Calculated properties

HfSiO$_4$ [P2, monoclinic] by PBE (remark: doubtful: it includes the strain energy of another functional's geometry) -> ΔH$_f$ -3.1 eV atom⁻¹; vs observed: HfSiO4 (hafnon (zircon structure), I41/amd): formation enthalpy = -2050.6 kJ/mol (298 K, drop solution calorimetry)
Ga$_2$MnTi [Cmmm, orthorhombic] by SevenNet-l3i5 (machine-learned potential) -> ΔH$_f$ -0.4 eV atom⁻¹
Sn$_3$Si$_5$ [Amm2, orthorhombic] by MACE-MPA-0 (machine-learned potential) -> ΔH$_f$ 0.1 eV atom⁻¹
thenardite (Na$_2$SO$_4$) by SevenNet-0+D3(BJ) (machine-learned potential) -> ΔH$_f$ -2.0 eV atom⁻¹; vs observed: formation enthalpy = -1387 kJ/mol (thenardite)
WNbSe$_4$ [P-6m2, hexagonal] by vdW-DF -> ΔH$_f$ -0.7 eV atom⁻¹
Pt$_3$Cu$_5$ [P-6m2, hexagonal] by SevenNet-0 (machine-learned potential) -> ΔH$_f$ 0.0 eV atom⁻¹
PtSb2 [P-3m1] by SevenNet-0 (machine-learned potential) (remark: doubtful: it relaxed to a cell whose proportions differ from the given one's by over 8%) -> ΔH$_f$ -0.4 eV atom⁻¹; vs observed: PtSb2 (Pa-3): formation enthalpy = -159.6 kJ/mol (powder, high-temperature direct synthesis calorimetry)
Pb$_4$S$_3$Te [R-3m, rhombohedral] by PBEsol -> ΔH$_f$ -0.5 eV atom⁻¹